Simulation summary

Within PBE, ScInAl2N4 in I-4 (-1% biaxial strain in the (001) plane) is found to have a unit cell dimension a of 4.679 angstrom, a unit-cell parameter c of 9.270 angstrom, a mass density of 4.415 g/cm³, a ⟨d_NN⟩ of 1.968 angstrom, a minimum first-shell coordination distance d_min of In of 2.178 angstrom and a maximum distance from In to its first-shell neighbors of 2.178 angstrom. Within r2SCAN, ZrSi2O6 in C222 (at 3 GPa) is found to have a unit cell dimension a of 5.123 angstrom, a b-axis lattice constant of 9.771 angstrom, a unit-cell parameter c of 5.952 angstrom, a mass density of 2.713 g/cm³, a ⟨d_NN⟩ of 1.642 angstrom and a minimum first-shell coordination distance d_min of O of 1.601 angstrom. ordered Al0.75In0.25N in I4/mmm (-1.2% uniaxial strain along [001]) was studied in PBEsol, where its unit cell dimension a equals 4.281 angstrom, its unit-cell parameter c equals 8.283 angstrom, its mass density equals 5.510 g/cm³, its ⟨d_NN⟩ equals 2.026 angstrom, its minimum first-shell coordination distance d_min of In equals 2.140 angstrom and its maximum distance from In to its first-shell neighbors equals 2.214 angstrom. ordered Al0.5In0.5N in R-3m (+2.25% uniaxial strain along [0001]) was studied in LDA, where its unit cell dimension a equals 3.042 angstrom, its unit-cell parameter c equals 15.51 angstrom, its mass density equals 6.806 g/cm³, its ⟨d_NN⟩ equals 2.134 angstrom, its minimum first-shell coordination distance d_min of Al equals 2.082 angstrom and its maximum distance from Al to its first-shell neighbors equals 2.082 angstrom. Measurements on LiFePO4 (Pnma) find a = 10.324, b = 6.006, c = 4.69 Å (293 K, diffraction, on the paper's own axes). LiFePO4 in Pnma was studied in PBE+U, where its unit cell dimension a equals 10.45 angstrom, its b-axis lattice constant equals 6.075 angstrom and its unit-cell parameter c equals 4.745 angstrom. Within PBE+U, Rb3K2Mn3O6 in I-42d is found to have a unit cell dimension a of 8.751 angstrom and a unit-cell parameter c of 15.08 angstrom. Within PBEsol, ordered CdS0.5Se0.5 in P3m1 (+1.5% biaxial strain in the (11-20) plane) is found to have a unit cell dimension a of 4.235 angstrom, a unit-cell parameter c of 27.86 angstrom, a mass density of 5.237 g/cm³, a ⟨d_NN⟩ of 2.564 angstrom, a minimum first-shell coordination distance d_min of Cd of 2.535 angstrom and a maximum distance from Cd to its first-shell neighbors of 2.652 angstrom. Within PBE, CsNaF2 in R-3m (+1.5% biaxial strain in the (0001) plane) is found to have a unit cell dimension a of 3.863 angstrom, a unit-cell parameter c of 19.03 angstrom, a mass density of 3.926 g/cm³, a ⟨d_NN⟩ of 2.651 angstrom, a minimum first-shell coordination distance d_min of Cs of 2.954 angstrom and a maximum distance from Cs to its first-shell neighbors of 2.954 angstrom. Within PBE, ordered Mg0.25Cd0.75Se in Amm2 (+1.5% uniaxial strain along [100]) is found to have a unit cell dimension a of 4.421 angstrom, a b-axis lattice constant of 8.702 angstrom, a unit-cell parameter c of 12.15 angstrom, a mass density of 4.812 g/cm³, a ⟨d_NN⟩ of 2.646 angstrom and a minimum first-shell coordination distance d_min of Cd of 2.678 angstrom. MgZn2O3 in Cmc21 (-2% uniaxial strain along [010]) was studied in PBEsol, where its unit cell dimension a equals 3.290 angstrom, its b-axis lattice constant equals 16.49 angstrom, its unit-cell parameter c equals 5.214 angstrom, its mass density equals 4.767 g/cm³, its ⟨d_NN⟩ equals 1.966 angstrom and its minimum first-shell coordination distance d_min of Zn equals 1.965 angstrom. Pd2Se3S in P21 was studied in rev-vdW-DF2, where its unit cell dimension a equals 5.779 angstrom, its b-axis lattice constant equals 5.875 angstrom, its unit-cell parameter c equals 7.373 angstrom, its mass density equals 6.393 g/cm³, its ⟨d_NN⟩ equals 2.357 angstrom and its β (conventional cell) equals 90.42 °. Within r2SCAN, Ca6SiGeN2 in Fm-3m is found to have a unit cell dimension a of 9.574 angstrom, a mass density of 2.794 g/cm³ and a ⟨d_NN⟩ of 2.592 angstrom. Sc2BiAlO6 in R3 was studied in PBEsol, where its unit cell dimension a equals 5.338 angstrom, its unit-cell parameter c equals 14.32 angstrom, its mass density equals 5.947 g/cm³, its ⟨d_NN⟩ equals 2.002 angstrom, its minimum first-shell coordination distance d_min of Al equals 1.935 angstrom and its maximum distance from Al to its first-shell neighbors equals 1.978 angstrom. Within PBEsol, ordered SrHf0.5Ti0.5O3 in P4/mmm (+1% biaxial strain in the (001) plane) is found to have a unit cell dimension a of 5.696 angstrom, a unit-cell parameter c of 4.000 angstrom, a mass density of 6.367 g/cm³, a ⟨d_NN⟩ of 2.149 angstrom, a minimum first-shell coordination distance d_min of O of 1.962 angstrom and a maximum distance from O to its first-shell neighbors of 2.066 angstrom. Experiment gives VN (Fm-3m) a density of 6 g/cm³. Within PBE, VN in P63mc is found to have a unit cell dimension a of 3.006 angstrom, a unit-cell parameter c of 5.472 angstrom, a mass density of 5.037 g/cm³, a ⟨d_NN⟩ of 1.866 angstrom, a minimum first-shell coordination distance d_min of V of 1.866 angstrom and a maximum distance from V to its first-shell neighbors of 1.941 angstrom. SnGeO3 in C2/m (+0.75% biaxial strain in the (001) plane) was studied in r²SCAN+D3(BJ), where its unit cell dimension a equals 14.13 angstrom, its b-axis lattice constant equals 2.995 angstrom, its unit-cell parameter c equals 7.521 angstrom, its mass density equals 5.800 g/cm³, its ⟨d_NN⟩ equals 1.927 angstrom and its minimum first-shell coordination distance d_min of Sn equals 2.100 angstrom.